{"formula": "Rh2Ta2TeS7", "case": "two-dimensional structure", "xc": "DFT (PBE)", "remark": "doubtful", "electron affinity [eV]": 4.93}
{"formula": "orthorhombic FeMnKAs2", "sg": "Cmme", "case": "(110) facet, 9.7 Å thick film", "xc": "DFT-LDA", "work function Φ [eV]": 3.73}
{"formula": "monoclinic Sn3S2Se4", "sg": "Cm", "case": "I dopant on a S site (IS) (site 1 of 2), 1 of 6 replaced", "xc": "PET-MAD-S 1.6+D3(BJ) (machine-learned potential)", "ΔE_sub [eV]": -0.06}
{"formula": "NaSbO2", "sg": "C2/c", "case": "(001) surface, 8.7 Å film", "xc": "vdW-DF-cx", "remark": "doubtful: it includes the strain energy of another functional's geometry", "γ_surf [J m⁻²]": 0.59}
{"formula": "monoclinic VWS4", "sg": "C2/m", "case": "two-dimensional structure, thickness of 4 layers", "xc": "optB88-vdW", "D(E) averaged from about 0.2 eV below to about 0.2 eV above EF [states/eV per atom]": 0.497}
{"formula": "In3Ga2Sb5", "sg": "C2", "case": "(100) surface, 5.0 Å film", "xc": "DFT (PBEsol)", "work function Φ [eV]": 4.08}
{"formula": "face-centered cubic Ti", "case": "(001) facet, 10.1 Å thick film", "expt.": "Ti (phase not stated): mean surface energy 1.69 J/m² (solid-vapor, at the melting point)", "xc": "DFT (PBEsol)", "γ_surf [J m⁻²]": 1.77}
{"formula": "chalcopyrite CdSiAs2", "sg": "I-42d", "xc": "DFT (PBEsol)", "cell volume per atom [Å³/atom]": 23.7}
{"formula": "β-MoSi2", "sg": "P6222", "case": "neutral Si-site vacancy (VSi), Mo-rich limit, 27-atom supercell", "xc": "optB88-vdW", "remark": "doubtful: it includes the strain energy of another functional's geometry", "defect formation energy [eV]": 0.67}
{"formula": "theta-CuGa2", "sg": "P4/mmm", "case": "(001) surface, 5.8 Å film", "xc": "DFT (PBE)", "D(E) averaged from about 0.2 eV below to about 0.2 eV above EF [states/eV per atom]": 0.494}
{"formula": "monoclinic In8Te2Se5S", "sg": "Pm", "xc": "PBE+D3(BJ)", "average interlayer distance d [Å]": 8.431}
{"formula": "CsCl-type CsBr", "case": "Te dopant on a Br site (TeBr), 1 of 16 replaced", "xc": "DFT (PBEsol)", "lattice parameter along the a axis [Å]": 4.267, "average bond length at the dopant site (8 nearest neighbors) [Å]": 3.775, "change in cell volume per atom [%]": 1.485}
{"formula": "Cs-I", "expt.": "bulk modulus 2 GPa (298 K, isothermal)", "xc": "DFT (PBE)", "bulk modulus [GPa]": 8}
{"formula": "orthorhombic NbTa2N3", "sg": "Ima2", "xc": "MACE-MPA-0 (machine-learned potential)", "remark": "without LO-TO splitting", "highest-frequency Γ mode without LO–TO splitting [1/cm]": 554}
{"formula": "La2Co3", "sg": "Cmce", "case": "(110) surface, 6.4 Å film", "xc": "PET-OMat-S (machine-learned potential)", "γ_surf [J m⁻²]": 0.94}
{"formula": "monoclinic AgAuNiPd", "sg": "Cm", "xc": "r²SCAN+rVV10", "remark": "doubtful: it includes the strain energy of another functional's geometry", "enthalpy of formation [eV/atom]": 0.07}
{"formula": "monoclinic Ti2WNbO8", "sg": "Pm", "case": "neutral O-site vacancy (VO) (site 3 of 8), vs. pure elements, 24 atoms/cell", "xc": "r2SCAN meta-GGA", "defect formation energy [eV]": 5.88}
{"formula": "rhombohedral ordered InSe0.5S0.5", "sg": "R3m", "xc": "PBE+D3(BJ)", "cell volume per atom [Å³/atom]": 27.5}
{"formula": "monoclinic ordered Sc0.5Al0.5N", "sg": "Cm", "case": "(010) facet, 10.1 Å thick film", "xc": "DFT (PBE)", "ionization potential [eV]": 4.47}
{"formula": "ScGaAlInO6", "sg": "R3", "case": "Hg substituting for Al, 1 in 4", "xc": "DFT-LDA", "net μ_spin per cell [Bohr magnetons]": 1, "highest spin moment of any atom [Bohr magnetons]": 0.188}
{"formula": "ZrGa3", "sg": "I4/mmm", "expt.": "volume 17.21 Å³/atom (diffraction)", "xc": "SevenNet-0 (machine-learned potential)", "cell volume per atom [Å³/atom]": 17.6}
{"formula": "tetragonal PbSnSi2Ge4", "sg": "I-4", "xc": "PET-OMAD-S (machine-learned potential)", "bulk modulus [GPa]": 59}
{"formula": "Mo4SSe7", "sg": "Pm", "case": "neutral Se vacancy (site 2 of 7), 24-atom cell, from the pure elements", "xc": "PET-OMat-S+D3(BJ) (machine-learned potential)", "defect formation energy [eV]": 3.25}
{"formula": "HfZrSn2S8", "sg": "Pm", "case": "sheet, 1 layer", "xc": "optB88-vdW", "ionization potential [eV]": 6.95}
{"formula": "In2AlP2As", "sg": "P3m1", "case": "(11-20) surface, 8.3 Å film", "xc": "RPBE", "electron affinity [eV]": 3.64}
{"formula": "hexagonal PdBaNaH3", "sg": "P63/mmc", "expt.": "a = 6.049, c = 6.061 Å (single crystal, 150 K, single-crystal X-ray diffraction)", "xc": "DFT (PBE)", "lattice parameter along the a axis [Å]": 6.089, "c lattice constant [Å]": 6.198}
{"formula": "triclinic Ga3In5Se5S3", "sg": "P1", "case": "neutral Se-site vacancy (VSe) (site 4 of 5), supercell of 32 atoms", "xc": "PBE+D3(BJ)", "theoretical largest spacing between adjacent energy levels near the Fermi level [eV]": 0.682, "theoretical ε(lowest unoccupied) − ε(highest occupied) [eV]": 0.682}
{"formula": "WC-type NbN", "sg": "P-6m2", "case": "C dopant on a N site (CN), 1 of 18 replaced", "xc": "DFT (PBEsol)", "lattice parameter along the a axis [Å]": 2.938, "c lattice constant [Å]": 2.853, "average bond length at the dopant site (6 nearest neighbors) [Å]": 2.216, "change in cell volume per atom [%]": 0.225}
{"formula": "trigonal NbSi3C4", "sg": "P3m1", "case": "B dopant on a C site (BC) (site 2 of 4), 1 of 16 replaced", "xc": "DFT (PBE)", "D(E) averaged from about 0.4 eV below to about 0.4 eV above EF [states/eV per atom]": 0.229}
{"formula": "trigonal Ga3PAsSb", "sg": "P3m1", "case": "Te dopant on a Sb site (TeSb), 1 of 4 replaced", "xc": "DFT (PBEsol)", "remark": "doubtful", "ΔE_sub [eV]": 0.04}
{"formula": "Ag2CuAl2", "sg": "C2/m", "xc": "EAM (force field)", "lowest optical phonon frequency at Γ (imaginary shown as negative) [1/cm]": 106.7}
{"formula": "AuAgIn", "sg": "F-43m", "xc": "DFT (PBEsol)", "D(E) averaged from about 0.2 eV below to about 0.2 eV above EF [states/eV per atom]": 0.382, "avg. Fermi velocity vF [10⁵ m/s]": 11.53, "G_VRH [GPa]": 1.14, "VRH Young's modulus [GPa]": 3.39, "elastic stiffness c11 [GPa]": 90.53, "elastic stiffness c12 [GPa]": 88.52}